According to SG4, zinc telluride has a hole conductivity effective mass (directional harmonic mean) of 0.188 m₀. Measurements on ZnTe (F-43m) find a hole mass of 0.65 m_e (zincblende, 300 K).

At the r2SCAN level, BaMg₂LaFe (P4/mmm) shows a DOS within ~0.2 eV of E_F of 0.853 states/eV per atom.

According to r2SCAN, CoPdO₃ (R3) (R3 atomic arrangement with 62% mixed pairs) has an energy per atom referenced to the R3̄ atomic arrangement of 16.26 meV atom⁻¹.

According to TM, ScAg₅ (C2/m) (remark: doubtful: it includes the strain energy of another functional's geometry) has an enthalpy of formation of -0.1 eV per atom.

At the PBEsol+D3(BJ) level, Na₃TeF (Pm3̄m) (under biaxial strain of +0.5% in the (001) plane) (remark: doubtful) shows a hole conductivity effective mass (directional harmonic mean) of 0.748 m₀.

According to r²SCAN+rVV10+SOC, C4H20Cl6Ir2O6 (P-1) (-3% uniaxial strain along [100]) (remark: doubtful) has a conduction-band effective mass of 3.85 m₀.

According to SOGGA11, FrRb₂TaTe₄ (I4̄2m) has a hole conductivity effective mass (directional harmonic mean) of 1.967 m₀.

According to PBEsol, scandium orthoaluminate (P2₁/m) (remark: without LO-TO splitting) has a highest Γ-point phonon frequency of 793 cm^-1.

According to HSE06, BaLiSeF (P4/nmm) has a theoretical minimum direct band gap of 4.183 eV and a hole conductivity effective mass (directional harmonic mean) of 0.853 m₀.

According to PBEsol, Mo₃Si₅Ge (C2) (remark: without LO-TO splitting) has a highest Γ-point phonon frequency of 412 cm^-1.

At the HSE06 level, NbW₂S₆ (Cm) (fixed NbW₂Se₆ cell) shows a DOS within ~0.2 eV of E_F of 0.190 states/eV per atom.

At the r2SCAN level, HgCoS2 (P63/mmc) shows a mass density of 7.319 g/cm³, an avg. NN distance r_NN of 2.337 angstrom, an a-axis lattice constant of 3.372 angstrom, a unit cell dimension c of 14.91 angstrom and a mean distance between the mercury site and the 2 closest atoms of 2.609 angstrom.

According to SevenNet-0 (machine-learned potential), CaLaCo₄As₄ (P4/mmm) has a min. optical phonon freq. at Γ (imag. as negative) of 40.32 cm^-1.

According to LDA, SrCuSeF (P4/nmm) (fixed SrCuSF cell) has a conduction-band effective mass of 0.26 m₀.

At the vdW-DF-C09 level, CsRbLi₂Br₄ (Imm2) (+2.4% shear, axes [100] and [010]) (remark: doubtful) shows a hole conductivity effective mass (directional harmonic mean) of 1.035 m₀.

At the PBEsol level, γ-lithium orthophosphate (under biaxial strain of +3% in the (010) plane) (remark: without LO-TO splitting) shows a highest Γ-point phonon frequency of 1109 cm^-1. As measured, unstrained Li3PO4 (Pnma) has a highest zone-centre phonon of 1153 cm⁻¹ (powder, infrared absorption).